We ran PBEsol on rhombohedral ZnCaO₂ in R3̄m and found that its shear modulus (Hill average) is 52.12 GPa, its Young's modulus (Hill average) is 139.6 GPa, its elastic constant C11 is 225.1 GPa, its elastic constant C12 is 121.2 GPa and its elastic constant C13 is 90.81 GPa. When hexagonal-diamond Ge in P63/mmc (at 1.5 GPa) is calculated with PBEsol, the change in volume is -2.169 %. When SrCd2Sb2 in P-3m1 is calculated with r2SCAN, the density is 5.976 g/cm³, the mean distance to the nearest neighbour is 2.994 Å, the lattice constant a is 4.755 Å, the lattice constant c is 7.891 Å and the mean distance from the Cd site to its 4 nearest neighbours is 2.920 Å. In experiments on it, a = 4.709, c = 7.822 Å (diffraction). When trigonal ZnCdO₂ in P3m1 (ε_biax = -1% in the (0001) plane) is calculated with r2SCAN, the calculated band gap is 0.00 eV. We ran SevenNet-l3i5 (machine-learned potential) on MnPtSe2 in P-3m1 and found that its energy of formation is -0.19 eV/atom. We ran PBEsol on Ag3Cu2NiSn2 in Pmm2 (-2.25% biaxial strain in the (001) plane, other dimensions held) and found that its density of states within about 0.2 eV of the Fermi level is 0.326 states/eV per atom, its energy relative to the unstrained cell is 15.11 meV/atom and its mean in-plane stress, positive in tension is -7.034 GPa. When Ge7Sn3 in Imm2 is calculated with PBE (remark: doubtful), the density of states within about 0.2 eV of the Fermi level is 0.043 states/eV per atom. We ran SevenNet-l3i5 (machine-learned potential) on tetragonal TiAl₂BaO₆ in P4/mmm and found that its lowest optical phonon at the zone centre (negative if imaginary) is -376.9 cm⁻¹. We ran PBE on orthorhombic VHo₂S₅ in Pbam (remark: 4f levels left out) and found that its calculated gap between filled and empty bands at the mesh's k-points, which can be wider than the band gap (0 if under 0.1 eV) is 0.00 eV. We ran MACE-MPA-0 (machine-learned potential) on hexagonal Al₃Zr₄C₆ in P6₃/mmc (-3% [0001] uniaxial strain) and found that its volume is 12.2 Å³/atom. When a sheet of Zr2SSe3 is calculated with PBE, the mean distance to the nearest neighbour is 2.632 Å, the height between the outermost atoms is 3.299 Å, the lattice constant a is 3.771 Å, the lattice constant b is 13.05 Å and the mean distance from the Zr site to its 6 nearest neighbours is 2.673 Å. When tetragonal Cd₄S₂SeTe in P4mm is calculated with rev-vdW-DF2, the energy of formation is -0.45 eV/atom. We ran GFN1-xTB (tight binding) on trigonal Si₂GeSn in P3m1 (-1.5% [11̄00] uniaxial strain) and found that its volume is 24.4 Å³/atom. When tetragonal Pt₄YLaGe₄ in P4mm is calculated with PET-MAD-S 1.6 (machine-learned potential), the elastic constant C44 is 35.76 GPa. We ran vdW-DF2 on MgCd3O4 in P-43m (remark: doubtful: it includes the strain energy of another functional's geometry) and found that its energy of formation is -1.73 eV/atom. When rhombohedral AlCo in R3̄m (ε_biax = -1% in the (0001) plane) is calculated with PBEsol, the strain normal to the (0001) plane is 0.525 %. When orthorhombic Hg₂SSe in Amm2 is calculated with PBE, the density of states within about 0.2 eV of the Fermi level is 0.387 states/eV per atom and the mean Fermi velocity is 5.328 10⁵ m/s. When a sheet of As4Se3S3 (+4% uniaxial strain along a shortest lattice vector, other dimensions held) is calculated with PBEsol, the hole mass (harmonic mean over directions) is 0.660 m_e, the energy relative to the unstrained cell is 2.288 meV/atom and the uniaxial stress, positive in tension is 0.382 N/m. We ran LDA on InAlPSb in P3m1 (-0.8% biaxial strain in the (10-10) plane) and found that its density of states within about 0.2 eV of the Fermi level is 0.080 states/eV per atom. When PtNiGeSi in Pm (at 7.5 GPa) is calculated with r2SCAN, the density of states within about 0.2 eV of the Fermi level is 0.232 states/eV per atom. We ran PET-OMat-S (machine-learned potential) on tetragonal Mg₄HgTe₅ in I4̄ (remark: without LO-TO splitting) and found that its top optical phonon is 253 cm-1. We ran PET-OMAD-S (machine-learned potential) on Pt2Mo-type VNi2 in Immm (+3% uniaxial strain along [100]) and found that its energy relative to the unstrained cell is 5.452 meV/atom and its uniaxial stress, positive in tension is 4.681 GPa. When trigonal GaIn₂As₃ in P3m1 is calculated with r2SCAN, the bulk modulus is 61 GPa. We ran PET-MAD-S 1.6+D3(BJ) (machine-learned potential) on rhombohedral BiSb₃Se₂Te₄ in R3m (ε_biax = +3% in the (0001) plane) and found that its energy relative to the unstrained cell is 10.98 meV/atom and its mean in-plane stress, positive in tension is 1.794 GPa.